mercurous fluoride (I4/mmm) was studied in optB86b-vdW, where its volume equals 18.8 Å³ per atom. In the lab, it shows a volume of 18.25 Å³/atom (diffraction). h-terbium indate was studied in PBE+D3, where its volume equals 14.3 Å³ per atom. In experiments on it, the volume is 14.14 Å³/atom (273 K, diffraction). Within vdW-DF3-opt2, rock-salt europium telluride is found to have a volume of 33.5 Å³ per atom. In the lab, it shows a volume of 35.68 Å³/atom (diffraction). cochromite (cobalt chromite) was studied in DFT-r2SCAN, where its volume equals 10.3 Å³ per atom. As measured, it has a volume of 10.34 Å³/atom (diffraction). Within DFT-r2SCAN, orthorhombic lanthanum ferrite (Pnma) is found to have a volume of 12.2 Å³ per atom. When it is measured, the volume is 12.14 Å³/atom (275 K, diffraction). Within HSE06+D3, the barium yttrium gallium telluride Ba2YGaTe5 (Cmc2_1) is found to have a volume of 33.4 Å³ per atom. Experiment gives it a volume of 34.73 Å³/atom (153 K, diffraction). Within DFT-r2SCAN, chalcopyrite zinc germanium phosphide (I-42d) is found to have a volume of 19.9 Å³ per atom. In experiments on ZnGeP2 (I-42d), the volume is 20.05 Å³/atom (diffraction). B2 cesium iodide was studied in DFT-r2SCAN, where its volume equals 49.2 Å³ per atom. When CsI (Pm-3m) is measured, the volume is 47.62 Å³/atom (diffraction).